Computed values

HSE06+D3(BJ) run on S1 Sb2 Se2 (space group C2/m, No. 12) finished: calculated VBM–CBM gap = 0.31 eV; vs experiment: S1 Sb2 Se2 (alloy, Pnma): band gap = 1.25 eV (nanostructure, optical absorption)
HSEsol run on Ge2 Ni1 Sr1(100) (space group Cmmm, No. 65), 4.1 Å thick film finished: calculated VBM–CBM gap = 0.00 eV
HSE run on Mg5VO6 (space group C2/m), (010) surface, 4.5 Å film finished: calculated VBM–CBM gap = 0.00 eV
rev-vdW-DF2 run on Br1 Nb2 Pt2 S7 (space group Cm, No. 8), near configuration (remark: doubtful: the average over energy may be far from the value at the Fermi level itself, and can even change the other way) finished: DOS within ~0.4 eV of EF = 0.389 states/eV per atom
r²SCAN+SOC run on Hf1 P2 Y1 (space group R-3m, No. 166) finished: mean atomic volume = 20.0 Å^3/atom
GGA-PBEsol run on Ir3 La8 Se1 Te4 (space group R-3m, No. 166), neutral La-on-Ir antisite defect (La_Ir), 32-site supercell finished: DOS within ~0.4 eV of EF = 0.766 states/eV per atom
PBEsol+DMFT run on Fe1 Ga1 Mn1 V1(110) (space group F-43m, No. 216), 6.0 Å thick film finished: highest long-lived on-site d-electron moment in the paramagnetic (PM) phase = 3.547 μ_B, largest equal-time local magnetic moment of any d shell = 3.692 μ_B
GGA-PBEsol run on As1 Hf2 Ni1 P1 (space group P6_3/mmc, No. 194) finished: compression modulus = 169 GPa
N12 run on B2 CoGa (space group Pm-3m, No. 221), substitutional Al on the Co site (Al_Co), substituted fraction x = 1/16 finished: substitutional energy = 1.58 eV
GGA-PBEsol run on Nb3Mo5 (space group Im-3m), neutral Nb vacancy, 32-atom cell finished: DOS within ~0.4 eV of EF = 0.690 states/eV per atom
LDA run on I3 Ru1 (space group P-31m, No. 162) finished: net magnetic moment μ = 0.00 μ_B/atom
MVS run on Ni2 Si2 Ta1 Ti1 (space group Amm2, No. 38) finished: calculated VBM–CBM gap = 0.00 eV
vdW-DF3-opt1 run on Au6 Ca1 Zn6 (space group P6/mmm, No. 191) finished: DOS within ~0.4 eV of EF = 0.331 states/eV per atom
PBEsol+DMFT run on S1 V2 (space group P4/nmm, No. 129) finished: highest long-lived on-site d-electron moment in the paramagnetic (PM) phase = 0.214 μ_B, largest equal-time local magnetic moment of any d shell = 1.860 μ_B
GGA-PBEsol run on ScOI, S substituting for O (site 2 of 2) in a sheet, 1 in 8 (remark: doubtful) finished: ionisation energy = 5.85 eV
vdW-DF3-opt1 run on As4 Sc5 Se1 (space group Immm, No. 71), neutral Sc monovacancy (V_Sc) (site 2 of 3), 30-site supercell finished: DOS within ~0.4 eV of EF = 0.190 states/eV per atom
r²SCAN run on Hf1 O5 W1 (space group Pm, No. 6), neutral O monovacancy (V_O) (site 5 of 10), 28-site supercell finished: largest atomic shift in the host crystal = 1.073 Å
MACE-MPA-0 (machine-learned potential) run on K2 Pb1 Se1 Te1 (space group P-1, No. 2), substitutional Sn on the Pb site (Sn_Pb), substituted fraction x = 1/6 finished: substitutional energy = -0.01 eV
HISS run on ScRhCuAl (space group F-43m), (110) surface, 8.7 Å film (remark: doubtful: it includes the strain energy of another functional's geometry) finished: specific surface energy = 1.47 J m-2
MACE-MPA-0 (machine-learned potential) run on PdCu2Sn4 (space group R-3m) finished: min. optical phonon freq. at Γ (imag. as negative) = 49.49 cm^-1
LDA run on Ba2MgBi2 (space group Ibam) (remark: doubtful: it includes the strain energy of another functional's geometry) finished: formation energy from the elements = -0.90 eV per atom
r²SCAN run on Y4Zr3O12 (space group P-1), H substituting for O (site 1 of 6), 1 in 24 finished: substitutional energy = 5.88 eV
r²SCAN+rVV10 run on Mn1 Se8 Ta3 (space group Imm2, No. 44), substitutional P on the Se site (P_Se) (site 4 of 4), substituted fraction x = 1/16 (remark: not the ground state) finished: DOS within ~0.4 eV of EF = 0.387 states/eV per atom, spin polarisation near the Fermi level = -16.50 %, net spin magnetic moment per cell = 7.166 μ_B, maximum atom-resolved spin moment = 3.211 μ_B
CAM-B3LYP run on Al4 As7 Ga3 (space group R3, No. 146), neutral As-on-Al antisite defect (As_Al) (site 2 of 2), 28-site supercell finished: calculated width of the largest electronic gap close to EF = 3.123 eV, calculated ε(lowest unoccupied) − ε(highest occupied) = 3.123 eV
HSE run on CuInSn, (101) film, about 11 Å thick ({111} on the underlying cubic axes), with Pd for the outermost In (remark: doubtful) finished: DOS within ~0.2 eV of EF = 0.326 states/eV per atom
r²SCAN run on C2 Sc2 V1 (space group C2/c, No. 15) finished: formation energy from the elements = -0.71 eV per atom
LDA run on U2SbN2 (space group P-3m1), Se substituting for Sb, 1 in 6 finished: DOS within ~0.4 eV of EF = 1.910 states/eV per atom, spin polarisation near the Fermi level = 51.66 %, net spin magnetic moment per cell = 16.06 μ_B, maximum atom-resolved spin moment = 1.072 μ_B
HISS+SOC run on O6 Sb1 Sc1 Sr2, (010) film, slab thickness of about 11 Å finished: ionisation energy = 7.61 eV
r²SCAN run on Fe3Se4 (space group R-3), Al substituting for Fe, 1 in 12 finished: DOS within ~0.4 eV of EF = 0.528 states/eV per atom, spin polarisation near the Fermi level = -2.73 %, net spin magnetic moment per cell = 29.07 μ_B, maximum atom-resolved spin moment = 2.883 μ_B
GGA-PBEsol run on Cl6 Cs1 I1 (space group R-3m, No. 166) finished: Debye temperature derived from elastic moduli = 107.9 K
GGA-PBEsol run on La1 Na2 S4 Sb1 (space group P2/m, No. 10) (remark: doubtful) finished: electron effective mass m* = 0.38 m₀
r²SCAN run on Ge1 Pt2 Si1 (space group Pmc2_1, No. 26) finished: formation energy from the elements = -0.57 eV per atom